Simulation summary

compound	symmetry	system	method	remark	result	experiment
Mo<sub>6</sub>W<sub>5</sub>Ru	Immm	-	PBEsol	-	ΔE<sub>f</sub> 0.05 eV/atom	-
Ga4B3As7	R3	-	r²SCAN	-	harmonic mean of the directional hole effective masses 0.189 m₀	-
Zn2Hf2GeO8	C2/m	-	r²SCAN	-	cell volume per atom 11.9 A^3/atom	-
SrAuO<sub>2</sub>	P4/mmm	-	r²SCAN	-	calculated bandgap energy 0.00 eV	-
FeAu<sub>4</sub>Cu<sub>3</sub>	Pmmm	-	PBEsol+SOC	-	DOS near E<sub>F</sub> (about ±0.2 eV) 0.403 states/eV per atom; highest spin moment of any atom 2.904 Bohr magnetons; magnitude of the largest atomic orbital magnetic moment 0.027 Bohr magnetons	-
NiVO4	Imma	-1.2% biaxial strain in the (001) plane	PBEsol	doubtful	strain energy 4.565 meV atom⁻¹; mean in-plane normal stress in the tension-positive convention -6.709 GPa	-
tetragonal trizinc diphosphide	-	+2.4% uniaxial strain along [001], other dimensions held	PBE0@PBE	-	calculated smallest direct gap 1.816 eV	unstrained Zn3P2 (P42/nmc): band gap = 1.5 eV
MnAlB	C2/m	+2.4% biaxial strain in the (001) plane	PBEsol	-	cell volume per atom 10.5 A^3/atom	-
AuBSe2	I-42d	-	PET-OMat-S (machine-learned potential)	-	cell volume per atom 19.4 A^3/atom	-
TiNb<sub>2</sub>Si<sub>2</sub>	P4/mbm	-2.25% biaxial strain in the (001) plane	r²SCAN	-	DOS near E<sub>F</sub> (about ±0.2 eV) 0.250 states/eV per atom; strain energy 20.63 meV atom⁻¹; mean in-plane normal stress in the tension-positive convention -9.502 GPa	-
AgAlGeO4	C2	-	SCAN	doubtful: it includes the strain energy of another functional's geometry	ΔE<sub>f</sub> -1.96 eV/atom	-
SrMnCl<sub>4</sub>	P2/m	-	rev-vdW-DF2	-	ΔE<sub>f</sub> -1.85 eV/atom	-
AlB<sub>3</sub>P<sub>4</sub>	R3m	-	HSE06	-	calculated bandgap energy 0.59 eV	-
RbMg4PAs2	P4/mmm	-	PBEsol	-	Debye temperature from elastic constants 270.2 K	-
tungsten(IV) selenide	P-6m2	+5.4% shear strain between [11-20] and [1-100]	mTASK	-	harmonic mean of the directional hole effective masses 0.900 m₀	WSe2 (1H monolayer, P63/mmc): hole mass = 0.4 m_e (monolayer, doped, scanning SET compressibility)
HfSn<sub>2</sub>SiO<sub>8</sub>	Pmmn	-	MACE-MPA-0 (machine-learned potential)	-	cell volume per atom 11.3 A^3/atom	-
Sc<sub>2</sub>Ag<sub>2</sub>Cu<sub>2</sub>InSn	P-4m2	-	PBEsol	-	ΔE<sub>f</sub> -0.34 eV/atom	-
CuGaCl<sub>4</sub>	I-4	-	r²SCAN	doubtful	harmonic mean of the directional hole effective masses 5.341 m₀	-
Mg2CoZn3	R-3m	-	MACE-MPA-0 (machine-learned potential)	-	lowest Γ-point phonon frequency excluding acoustic modes (imaginary reported as negative) 79.98 cm⁻¹	-
ZrSi<sub>5</sub>Ge<sub>6</sub>	C222	-	HSE06	doubtful: it includes the strain energy of another functional's geometry	ΔE<sub>f</sub> 0.17 eV/atom	-
Li<sub>4</sub>H<sub>16</sub>Sb<sub>3</sub>PC<sub>4</sub>O<sub>12</sub>	P1	-	MACE-MPA-0+D3(BJ) (machine-learned potential)	-	ΔE<sub>f</sub> -1.08 eV/atom	-
VCo	Pm-3m	+3% uniaxial strain along [111]	HSE03	-	DOS near E<sub>F</sub> (about ±0.2 eV) 0.274 states/eV per atom; spin polarization near the Fermi level 54.46 %; highest spin moment of any atom 1.809 Bohr magnetons	-
TiCo4Pt	F-43m	-	MACE-MPA-0 (machine-learned potential)	-	arithmetic mean of the Voigt and Reuss shear moduli 81.22 GPa; Young's modulus (Voigt–Reuss–Hill average) 215.2 GPa; second-order elastic constant C<sub>11</sub> 302.4 GPa; second-order elastic constant C<sub>12</sub> 156.2 GPa; second-order elastic constant C<sub>44</sub> 87.16 GPa; ν (Hill average) 0.325	-
YGaS<sub>3</sub>	Pnma	-	MACE-MPA-0+D3(BJ) (machine-learned potential)	-	ΔE<sub>f</sub> -1.45 eV/atom	-
TiVO<sub>3</sub>	R3c	-	MACE-MPA-0 (machine-learned potential)	-	cell volume per atom 10.9 A^3/atom	-
YPd5Se	P4/mmm	+3% uniaxial strain along [001], other dimensions held	r²SCAN	-	R(589 nm) 51.59 %; refractive index at 589 nm 2.967; k (589 nm) 2.963; refractive index at 193 nm 1.231; k (193 nm) 1.759	-
Ta2RhAuCo2Cd2	P-4m2	-	PBEsol	-	unit-cell parameter a 4.117 Å; cell parameter along the c axis 14.37 Å; crystallographic density D<sub>x</sub> 13.70 g/cm3; mean nearest-neighbour distance 2.695 Å; minimum first-shell distance around Co 2.633 Å; maximum first-shell bond length around cobalt 2.911 Å	-
Ca<sub>2</sub>CdPSb	Cmc2<sub>1</sub>	+0.5% uniaxial strain along [100]	r²SCAN	-	cell volume per atom 27.1 A^3/atom	-
ordered Hf<sub>0.5</sub>Zr<sub>0.5</sub>Ni<sub>2</sub>	P-3m1	-	OFR2	-	calculated bandgap energy 0.00 eV	-
caesium lead triiodide	Cmcm	on the lattice of TlPbI3	r²SCAN	-	mean nearest-neighbour distance 3.280 Å; Cs-site bond length averaged over the 8 nearest neighbours 3.785 Å	-
UNi<sub>5</sub>Al<sub>2</sub>	I4/mmm	-	HSE06	-	net magnetization 0.25 μB/atom	-
MnRuSi<sub>4</sub>	P4/mmm	-	EV93	-	DOS near E<sub>F</sub> (about ±0.2 eV) 0.473 states/eV per atom	-